Q: What does DFT (PBEsol) give for tetragonal Cs2HgGeSe4 (I-42m) (-2.4% [110] uniaxial strain)?
A: The average volume per atom is 31.4 Å³ per atom.

Task: estimate the BEEF-vdW result for orthorhombic ordered Al0.25Ga0.75N (Pmm2).
Answer: average volume per atom 11.6 Å³ per atom

Task: estimate the r2SCAN+D3(BJ)-ATM result for rhombohedral RhF3 (rhodium trifluoride) (R-3c).
Answer: average volume per atom 11.6 Å³ per atom
Experimentally, it has a volume of 11.64 Å³/atom (diffraction).

Task: estimate the HSE06+D3(BJ) result for tetragonal ordered TiTaSe0.75S0.25 (I4mm).
Answer: average volume per atom 16.6 Å³ per atom

Task: estimate the AM05 result for rutile germania.
Answer: average volume per atom 9.4 Å³ per atom
When it is measured, the volume is 9.23 Å³/atom (diffraction).

Q: What does PET-OMat-S (machine-learned potential) give for cubic ordered PdIn0.25Ga0.75Sn (P-43m)?
A: The average volume per atom is 21.4 Å³ per atom.

Task: estimate the HSE06+D3 result for rhombohedral Hf3Se5Te (R3).
Answer: average volume per atom 26.5 Å³ per atom

Q: What does DFT (r2SCAN) give for Ca2La4Sn2ON (I4/mmm)?
A: The average volume per atom is 25.3 Å³ per atom.

Task: estimate the PET-OMat-S (machine-learned potential) result for trigonal Rh3NiGa2 (P-3m1).
Answer: average volume per atom 13.5 Å³ per atom

Q: What does PET-OMat-S+D3(BJ) (machine-learned potential) give for Sn2SiGeSe8 (P-1)?
A: The average volume per atom is 23.9 Å³ per atom.

Task: estimate the r2SCAN-L result for B20 PtAl (+3.6% [111] uniaxial strain).
Answer: average volume per atom 14.9 Å³ per atom

Task: estimate the PET-MAD-S 1.6 (machine-learned potential) result for L12 TaCo3 (-0.75% (001) biaxial strain).
Answer: average volume per atom 11.6 Å³ per atom
Measurements on unstrained TaCo3 (Pm-3m) find a volume of 12.36 Å³/atom (diffraction).

Task: estimate the hybrid DFT (HSE06) result for orthorhombic Ta2Pb (Cmcm).
Answer: average volume per atom 19.5 Å³ per atom

Q: What does PET-OMat-S (machine-learned potential) give for rutile tin dioxide (P42/mnm) (+2.4% (110) biaxial strain)?
A: The average volume per atom is 13.1 Å³ per atom.
In the lab, unstrained SnO2 (P42/mnm) shows a volume of 11.91 Å³/atom (diffraction).

Task: estimate the HSE12s result for tetragonal CaMg2Ag4 (I4/mmm).
Answer: average volume per atom 21.1 Å³ per atom

Task: estimate the PBEsol0+SOC result for rhombohedral ordered In0.6Ga0.4P0.6Sb0.4 (R3m).
Answer: average volume per atom 26.1 Å³ per atom

Q: What does DFT (PBEsol) give for tetragonal TiRuPdGa (I-4m2)?
A: The average volume per atom is 14.1 Å³ per atom.

Q: What does DFT (r2SCAN) give for Ta3W4Mo (Pmm2)?
A: The average volume per atom is 16.9 Å³ per atom.

Q: What does DFT-LDA give for rhombohedral Ta2GaC (R-3m)?
A: The average volume per atom is 13.9 Å³ per atom.

Task: estimate the DFT-LDA result for trigonal Rb2LiIrI6 (P-3m1).
Answer: average volume per atom 34.8 Å³ per atom

Q: What does DFT-LDA give for trigonal HfSnS4 (P-3m1) (+0.5% (0001) biaxial strain)?
A: The average volume per atom is 21.4 Å³ per atom.

Q: What does HSE12+SOC give for monoclinic Ca2PdPtH8 (C2/m)?
A: The average volume per atom is 10.9 Å³ per atom.

Q: What does CHGNet 0.3.0 (machine-learned potential) give for rhombohedral KSmSe2 (R-3m) (under 1.5 GPa)?
A: The average volume per atom is 29.5 Å³ per atom.

Q: What does DFT (PBEsol) give for rhombohedral ordered Sc0.5In0.5N (R-3m) (under 9 GPa)?
A: The average volume per atom is 11.3 Å³ per atom.

Task: estimate the PET-OMat-S (machine-learned potential) result for BaCaBeSb2 (Cmc21) (+0.8% biaxial strain in the (100) plane).
Answer: average volume per atom 30.7 Å³ per atom

Task: estimate the DFT (r2SCAN) result for rhombohedral NaAgYInI6 (R3).
Answer: average volume per atom 39.9 Å³ per atom

Task: estimate the DFT (r2SCAN) result for tetragonal IrAgCu2 (P4/mmm) (under 5 GPa).
Answer: average volume per atom 13.3 Å³ per atom

Q: What does hybrid DFT (HSE06) give for Mg6IrRh2Cu3 (C2/m) (at 3 GPa)?
A: The average volume per atom is 14.6 Å³ per atom.

Task: estimate the DFT (PBEsol) result for cubic YGa3 (Pm-3m).
Answer: average volume per atom 18.6 Å³ per atom

Task: estimate the vdW-DF2 result for monoclinic BeZn3Se4 (Pm).
Answer: average volume per atom 23.7 Å³ per atom

Q: What does PBE0-1/3 give for monoclinic LaLuTa2O8 (C2)?
A: The average volume per atom is 12.7 Å³ per atom.

Q: What does r2SCAN+SOC give for AgTlGeF6 (P312)?
A: The average volume per atom is 17.8 Å³ per atom.